Simulation summary

Task: estimate the SevenNet-l3i5 (machine-learned potential) result for TiTaNbRu3 (Pmm2) (at 8 GPa).
Answer: volume per atom 15.1 Å^3/atom

Task: estimate the r²SCAN result for ordered GaTe₀.₅S₀.₅ (R-3m) (biaxially strained by +1% in the (10-10) plane).
Answer: volume per atom 21.7 Å^3/atom

Task: estimate the revPBE+D3(BJ) result for zinc-blende GeC (F-43m) (+2% biaxial strain in the (001) plane).
Answer: volume per atom 12.2 Å^3/atom

Q: What does MACE-MPA-0+D3(BJ) (machine-learned potential) give for ordered AlP₀.₂₅Sb₀.₇₅ (Pmm2) (biaxially strained by +1% in the (001) plane)?
A: The volume per atom is 26.5 Å^3/atom.

Task: estimate the PBE result for PbSiAs2 (R3m).
Answer: volume per atom 29.1 Å^3/atom

Task: estimate the SevenNet-0 (machine-learned potential) result for 4H-zinc monoselenide (P6₃mc) (biaxially strained by +2.4% in the (0001) plane).
Answer: volume per atom 24.4 Å^3/atom
When unstrained ZnSe (F-43m) is measured, the volume is 22.55 Å³/atom (diffraction).

Task: estimate the r²SCAN result for hexagonal close-packed lanthanum metal (initially HCP).
Answer: volume per atom 38.0 Å^3/atom
In experiments on La (Fm-3m), the volume is 37.30 Å³/atom (diffraction).

Task: estimate the SevenNet-0 (machine-learned potential) result for hexagonal indium mononitride.
Answer: volume per atom 16.1 Å^3/atom
Measurements on InN (P63mc) find a volume of 15.39 Å³/atom (diffraction).

Q: What does LDA give for Ca₂N (calcium subnitride) (R-3m)?
A: The volume per atom is 21.9 Å^3/atom.
When Ca2N (R-3m) is measured, the volume is 24.02 Å³/atom (298 K, diffraction).

Task: estimate the PBEsol result for Ta2VTiSi4 (Pmm2).
Answer: volume per atom 14.7 Å^3/atom

Task: estimate the r²SCAN result for TaCu (R-3m).
Answer: volume per atom 15.4 Å^3/atom

Q: What does PBE give for AuBS₂ (I-42d)?
A: The volume per atom is 16.2 Å^3/atom.

Task: estimate the PBEsol result for SnTiN₂ (R-3m) (at 5 GPa).
Answer: volume per atom 11.7 Å^3/atom

Q: What does PBEsol give for SnHfO₄ (Cmmm)?
A: The volume per atom is 12.3 Å^3/atom.

Q: What does PET-MAD-S 1.6 (machine-learned potential) give for Na₂YAuCl₆ (Fm-3m)?
A: The volume per atom is 29.8 Å^3/atom.

Task: estimate the PBE result for face-centered cubic molybdenum.
Answer: volume per atom 16.0 Å^3/atom
As measured, Mo (Im-3m) has a volume of 15.58 Å³/atom (diffraction).

Q: What does PBE give for YTaO4 (P-4m2) (at 2.5 GPa)?
A: The volume per atom is 11.5 Å^3/atom.
Experiment gives YTaO4 (P2/c) at ambient pressure a volume of 12.25 Å³/atom (diffraction).

Task: estimate the MACE-MPA-0 (machine-learned potential) result for InGaNSb (R3m) (biaxially strained by -1% in the (0001) plane).
Answer: volume per atom 22.0 Å^3/atom

Task: estimate the PET-OMat-S (machine-learned potential) result for 2H-SiC (P63mc) (-1.5% uniaxial strain along [11-20]).
Answer: volume per atom 10.4 Å^3/atom
When unstrained SiC (P63mc) is measured, the volume is 10.34 Å³/atom (diffraction).

Task: estimate the PET-OMat-S (machine-learned potential) result for SrBiFeMnO6 (R3) (-4.5% uniaxial strain along [0001]).
Answer: volume per atom 11.8 Å^3/atom

Q: What does PBEsol give for Ni₆BSi₂ (P-62m) (biaxially strained by +0.8% in the (10-10) plane)?
A: The volume per atom is 10.1 Å^3/atom.
In experiments on unstrained Ni6BSi2 (P-62m), the volume is 10.38 Å³/atom (diffraction).

Task: estimate the PBEsol result for HfZrNi₂Al₂ (Amm2) (biaxially strained by -1% in the (001) plane).
Answer: volume per atom 15.2 Å^3/atom

Task: estimate the PBE result for CaIn₂C₂ (P2/m).
Answer: volume per atom 18.5 Å^3/atom

Q: What does PBE give for YTaSe₄ (C2/c)?
A: The volume per atom is 25.1 Å^3/atom.

Q: What does LDA give for KTaO3 (R-3)?
A: The volume per atom is 14.4 Å^3/atom.
In the lab, KTaO3 (Pm-3m) shows a volume of 12.69 Å³/atom (298 K, diffraction).

Q: What does BKS (force field) give for SiO₂ (silicon(IV) oxide) (C2)?
A: The volume per atom is 17.6 Å^3/atom.
Experiment gives SiO2 (P3221) a volume of 12.55 Å³/atom (diffraction).

Task: estimate the PBEsol result for CoRh₄Al₅ (P4/m).
Answer: volume per atom 12.8 Å^3/atom

Task: estimate the PBEsol result for ScBi₂AlO₆ (R3).
Answer: volume per atom 13.0 Å^3/atom

Q: What does PBEsol give for ZrWTaC₃ (P3m1)?
A: The volume per atom is 11.2 Å^3/atom.

Task: estimate the SevenNet-0 (machine-learned potential) result for LaLuAl₂O₆ (I-42m).
Answer: volume per atom 10.6 Å^3/atom

Task: estimate the r²SCAN result for Ru₂PtNi (P3m1) (biaxially strained by -0.5% in the (0001) plane).
Answer: volume per atom 13.3 Å^3/atom

Q: What does LDA give for RbAgGeF₆ (P3m1) (uniaxial [0001] strain of +0.8%) (remark: doubtful: it relaxed to a cell whose proportions differ from the given one's by over 8%)?
A: The volume per atom is 13.1 Å^3/atom.